DFT (r2SCAN) predicts that cubic Cs2PaUO6 (cesium protactinium uranium oxide) in Fm-3m, #225 has a volume of 17.1 Å³ per atom.
r2SCAN+rVV10 gives monoclinic LiBO2 a volume of 9.1 Å³ per atom. In the lab, it shows a volume of 9.26 Å³/atom (diffraction).